Calculated properties

We ran DFT (LDA) on a (0 0 1)-oriented surface of barium molybdenum oxide (BaMoO4) in P21/m (film 14.9 angstroms in thickness) and found that its VBM depth below vacuum is 6.00 eV.

We ran MACE-MPA-0 (machine-learned potential) on a (11-20)-oriented surface of Ni-Ga-Al compound Ni2Ga2Al in P-3m1 (film 4.0 angstroms in thickness) and found that its surface energy per unit area is 1.27 J/m^2.

When Li substituting for W in WAl5 in P6322 (1 in 8) is calculated with r²SCAN+SOC, the DOS within ~0.4 eV of EF is 0.232 states/eV per atom.

When the (110) surface of MnRu5Al4 in P4/mmm (8.4 Å film) is calculated with DFT (LDA) (remark: doubtful: it includes the strain energy of another functional's geometry), the surface energy per unit area is 2.84 J/m^2.

When WPO5 in C2/c is calculated with r²SCAN+SOC (remark: doubtful: it relaxed to a cell whose proportions differ from the given one's by over 8%), the DOS within ~0.4 eV of EF is 0.379 states/eV per atom.

When Bi2TeSe3Cl8 in P1 is calculated with r²SCAN+D3(BJ), the hole effective mass mh* harmonically averaged over directions is 1.532 m_0 and the ΔH_mix relative to BiTe2Cl4 (P-1) and BiSe2Cl4 (P-1) is -12.37 meV atom⁻¹.

We ran DFT-r2SCAN on the (101) surface of Mg5Y in P4/mmm (13.3 Å film) and found that its E_vac − EF is 3.59 eV.

When Cr_W in C14 WBe2 in P63/mmc (1 in every 12 substituted) is calculated with DFT (LDA), the DOS within ~0.4 eV of EF is 0.262 states/eV per atom.

We ran DFT-r2SCAN on Sn_Se in zinc-blende HgSe (Sn doping level: 25%) (remark: doubtful: the moment doesn't fit the electron count, so bands are partly filled on this k-mesh) and found that its net magnetic moment of the simulation cell (spin only) is 1.325 μB and its highest spin moment of any atom is 0.256 μB.

We ran DFT (LDA) on Li2BrI in I-42d and found that its electron effective mass is 0.36 m_0.

We ran DFT-r2SCAN on N_O (site 1 of 3) in Y3O4Cl in Cmcm (1 in every 16 substituted) and found that its net magnetic moment of the simulation cell (spin only) is 1 μB and its highest spin moment of any atom is 0.732 μB.

When Vac_V× in Ti-V-Al compound TiVAl2 in P4/mmm (calculated in a cell of 36 atoms) is calculated with rMS-RPBEl, the DOS within ~0.4 eV of EF is 0.721 states/eV per atom.

When Pu2SeS in P4/mmm is calculated with MACE-MPA-0 (machine-learned potential), the bulk modulus B is 69 GPa.

When ZrAgPdSn in F-43m is calculated with DFT-HSE06, the volume is 18.6 A^3/atom.

We ran DFT-PBEsol on a slab cut parallel to the (100) plane of silver zinc vanadium oxide (AgZnVO4) (≈8 Å thick, O → S substitution at the outermost O sites) and found that its VBM depth below vacuum is 6.43 eV.

We ran DFT-PBEsol on the (100) surface of In3Ga2As2Sb3 in I-4m2 (8.7 Å film) and found that its electron affinity χ is 4.18 eV.

When the (001) surface of Cr2TeO6 in P42/mnm (18.3 Å film) is calculated with DFT-HSE06 (remark: doubtful: the cell's symmetry or starting geometry may have kept it from a lower structure), the calculated band gap Eg is 2.69 eV.

We ran SevenNet-0 (machine-learned potential) on a (1 1 0)-oriented surface of cobalt vanadium oxide (CoVO4) in Cmcm (film 13.5 angstroms in thickness) and found that its surface energy per unit area is 1.09 J/m^2.

We ran DFT-r2SCAN on Mg15Y in P-6m2 and found that its lattice parameter a is 6.492 Å and its c-axis lattice parameter is 10.28 Å.

We ran DFT-PBEsol on the (100) surface of Pd2NiF8 in C2/m (8.9 Å film) (remark: not the ground state; doubtful) and found that its surface energy per unit area is 0.77 J/m^2.

We ran PET-OMat-S (machine-learned potential) on the Ru-Ni-Cu compound RuNi2Cu in R3m (remark: without LO-TO splitting) and found that its maximum zone-center phonon frequency (no LO-TO splitting) is 281 cm-1.

When V_Mg× in magnesium manganese telluride (MgMn2Te4) in I41/amd (28-atom simulation cell, with respect to the elemental phases) is calculated with PET-OMat-S (machine-learned potential), the defect formation energy is 1.36 eV.

When Zn substituting for Hg in HgCN2 in P21/c (25% Zn) is calculated with rVV10, the lattice parameter a is 5.370 Å, the unit-cell parameter b is 7.039 Å, the c-axis lattice parameter is 6.678 Å and the ΔV/V (per-atom volumes) is -7.087 %.

When a (1 1 0)-oriented surface of Ti-Nb-V-Ir compound TiNbVIr in F-43m (film 8.7 angstroms in thickness) is calculated with DFT-PBEsol, the E_vac − EF is 4.53 eV.

We ran LC-ωPBE on K_i× in potassium sodium bismuth bromide (KNa2BiBr6) in R3 (calculated in a cell of 30 atoms) and found that its calculated electronic gap between occupied and empty levels is 6.399 eV, its net magnetic moment of the simulation cell (spin only) is 1 μB and its highest spin moment of any atom is 0.467 μB.

When P_Bi (site 2 of 2) in Pd-Bi compound Pd3Bi in Pmma (1 in every 8 substituted) is calculated with PET-OMat-S (machine-learned potential), the ΔE_sub is 0.41 eV.

When iron nickel zinc nitride (Fe2NiZnN) in P4/mmm is calculated with PBEsol+DMFT, the largest screened d-shell local moment in the paramagnetic phase is 1.691 μB and the largest instantaneous d-shell magnetic moment is 2.261 μB.

When FeTeO3F(0 0 1) surface in P21/c (film 6.2 angstroms in thickness) is calculated with DFT-HSE06 (remark: not the ground state), the surface energy per unit area is 0.95 J/m^2.

We ran DFT-HSE06 on a (1 1 1)-oriented surface of La-Ni-Ga compound La2NiGa6 in Fm-3m (film 15.3 angstroms in thickness) and found that its DOS within ~0.2 eV of EF is 0.284 states/eV per atom.

When undoped Ta2MgO6 (P42/mnm) is measured, the band gap is 4.28 eV (absorption edge in optical transmission). When Co_Mg in trirutile Ta2MgO6 (1 in every 4 substituted) is calculated with DFT-HSE06, the calculated largest energy gap near the Fermi level is 3.994 eV, the calculated electronic gap between occupied and empty levels is 3.994 eV, the net magnetic moment of the simulation cell (spin only) is 3 μB and the highest spin moment of any atom is 2.706 μB.

When a (1 1 0)-oriented surface of Y-Zn-Ga compound Y3Zn2Ga in P4/mmm (film 9.9 angstroms in thickness) is calculated with DFT-PBEsol, the DOS within ~0.2 eV of EF is 1.032 states/eV per atom.

When the La-Ir-Rh-Hg compound La2Ir2RhHg in C2/m is calculated with optB88-vdW (remark: doubtful: it includes the strain energy of another functional's geometry), the formation energy from the elements is -0.67 eV/atom.